First-principles data

a hexagonal diamond silicon(11-20) slab (H-passivated thin film, t = 3.8 Å) was studied in LDA, where its calculated direct band gap equals 3.038 eV. In the lab, bulk Si (phase not stated) shows a smallest direct gap of 3.4 eV (4.2 K, at Γ point).
Within HSE06@PBE, the (001) surface of BiGaO3 [C2/m] (13.8 Å film) is found to have a calculated direct band gap of 3.238 eV.
The (100) facet of zirconia (ZrO2) [Pca2_1] (slab thickness = 10.6 Å) was studied in r2SCAN+rVV10 (remark: doubtful: the cells may differ in a second way, such as a distortion that only some of them made, so their differences needn't come from the stated change), where its calculated direct band gap equals 3.982 eV. In the lab, bulk ZrO2 (monoclinic, P21/c) shows a smallest direct gap of 5.3 eV (electron energy loss spectroscopy).
Within PBE, a HgZnSe2(11-20) slab [P3m1] (slab thickness = 6.2 Å) is found to have a calculated direct band gap of 1.569 eV.
Within WC, an α-germanium telluride(11-20) slab (slab thickness = 12.7 Å) is found to have a calculated direct band gap of 0.747 eV.
Within PBEsol, the (110) surface of CuBS2 [I-42d] (5.3 Å film) is found to have a calculated direct band gap of 1.109 eV. Experimentally, CuBS2 (I-42d) has an optical gap of 3.61 eV (at an unstated temperature, by diffuse reflectance, on a powder).
A two-dimensional crystal of α-tin selenide (1-layer-thick film) was studied in rev-vdW-DF2, where its calculated direct band gap equals 0.956 eV. In the lab, bulk SnSe (orthorhombic, Pnma) shows a smallest direct gap of 1.2 eV (300 K).
Within LDA, the (100) surface of HfO2 [P42/nmc] (3.6 Å film) is found to have a calculated direct band gap of 3.880 eV. Experimentally, bulk HfO2 (phase not stated) has a smallest direct gap of 5.9 eV.
Within LDA, a Mg2SSe(110) slab [P4/mmm] (slab thickness = 10.6 Å) is found to have a calculated direct band gap of 2.300 eV.
Within HSE06, the (11-20) surface of In2GaAs3 [P3m1] (8.4 Å film) is found to have a calculated direct band gap of 1.636 eV.
an Al6SbAs5(10-10) slab [P31m] (slab thickness = 18.3 Å) was studied in PBEsol, where its calculated direct band gap equals 1.358 eV.
a KAgO2(010) slab [P2_1/c] (slab thickness = 5.6 Å) was studied in HSE06@PBE (remark: doubtful: the step to a band edge, which was taken from another method's bands, may not hold here), where its calculated direct band gap equals 1.328 eV.
an ilmenite sodium bismuthate(11-20) slab [R-3] (slab thickness = 11.2 Å) was studied in HSE06, where its calculated direct band gap equals 2.395 eV.
Within PBE0@PBE, SiCO4 [C2221] is found to have a calculated direct band gap of 9.268 eV.
an α-cristobalite germanium dioxide(001) slab (slab thickness = 11.0 Å) was studied in LDA, where its calculated direct band gap equals 2.399 eV. Measurements on bulk GeO2 (rutile, P42/mnm) find a band gap of 4.68 eV.
Within HSE06, GeSb2Se4 [R3m] (remark: doubtful: the step to a band edge, which was taken from another method's bands, may not hold here) is found to have a calculated direct band gap of 0.339 eV.
Within SCAN, an α-cesium chloride(110) slab [Pm-3m] (slab thickness = 14.1 Å) is found to have a calculated direct band gap of 5.145 eV. As measured, bulk CsCl (Pm-3m) has a band gap of 8.3 eV.
W2MoS3Se3 [Cm] was studied in HSE06@PBE, where its calculated direct band gap equals 1.810 eV.
a rutile titanium dioxide(001) slab [P4_2/mnm] (slab thickness = 5.9 Å) was studied in PBEsol, where its calculated direct band gap equals 2.741 eV. In the lab, bulk TiO2 (rutile, P42/mnm) shows a smallest direct gap of 3.2 eV.
Within HSE06@PBE, Janus SnSSe [P3m1] is found to have a calculated direct band gap of 1.990 eV.
SnGeS2 [Cm] was studied in HSE03, where its calculated direct band gap equals 0.360 eV.
Within r2SCAN+rVV10, a MgZn2S3(11-20) slab [R3m] (slab thickness = 7.7 Å) is found to have a calculated direct band gap of 3.403 eV.
Within LDA, GeTiO4 [Cmmm] is found to have a calculated direct band gap of 1.080 eV.
Within HSE06, a two-dimensional crystal of boron nitride (BN) [P-6m2] (1-layer-thick film) is found to have a calculated direct band gap of 6.118 eV. When BN (hexagonal (layered), P63/mmc) is measured, the smallest direct gap is 6.42 eV (film, 300 K, photocurrent excitation spectroscopy).